Simulation summary

crystal	space group	case	functional	remark	result	expt.
Ru₂SrO₆	P3̄1m, No. 162	(101̄0) biaxial strain, ε∥ = +1.6%, ε⊥ = 0	GAM	without LO-TO splitting	top zone-centre optical mode 607 cm^-1	unstrained Ru2SrO6 (layered hexagonal, Ru honeycomb, P-31m): highest zone-centre phonon 632.5 cm⁻¹ (powder, 300 K, polarized Raman)
zinc indium telluride (ZnIn₂Te₄)	R3m, No. 160	-	rVV10	-	formation energy per atom -0.26 eV atom⁻¹	-
PtSrGe₃	I4mm, No. 107	uniaxial strain ∥ [001]: +2.4%	HSE06	-	DOS near EF (about ±0.2 eV) 0.267 states/eV per atom; energy difference ΔE with respect to the unstrained lattice 3.501 meV/atom; longitudinal stress in uniaxial tension (+) or compression (−) 2.171 GPa	-
Pb2Hg2Se3Te	R3m	-	r2SCAN	-	electron effective mass 0.15 m_0	-
SiGeO₄	Cc, No. 9	ε_biax = -0.8% in the (001) plane	PBEsol	without LO-TO splitting	top zone-centre optical mode 1083 cm^-1	-
aluminium sulfide (Al₂S₃)	Imm2, No. 44	-	DSH	-	calculated lowest direct bandgap 3.726 eV	Al2S3 (P61): band gap 4.1 eV
Sn₂Cu₂As₃Sb	C2, No. 5	-	MACE-MPA-0 (machine-learned potential)	without LO-TO splitting	top zone-centre optical mode 231 cm^-1	-
HfTaN	Pmn21	on the lattice of HfZrN	r2SCAN	-	DOS near EF (about ±0.2 eV) 0.475 states/eV per atom; isotropically averaged Drude plasma energy 3.784 eV; orientationally averaged ρλ figure of merit 15.18 10⁻¹⁶ Ω m²	-
Sr2SiO4	Fddd	-	PBE0+SOC	without LO-TO splitting	top zone-centre optical mode 907 cm^-1	-
BiSr₂SbO₆	R3̄, No. 148	-	HISS	without LO-TO splitting	top zone-centre optical mode 741 cm^-1	-
NiCs₂O₂	I4/mmm, No. 139	-	PBEsol	-	volume per atom 25.3 Å³/atom	-
PtNa₂	Fm3̄m, No. 225	-	r2SCAN	-	crystal density 5.287 g/cm³; mean NN distance 2.908 Å; unit-cell parameter a 6.715 Å; ⟨dNN⟩ (Na site, 4-fold coordination) 2.908 Å	-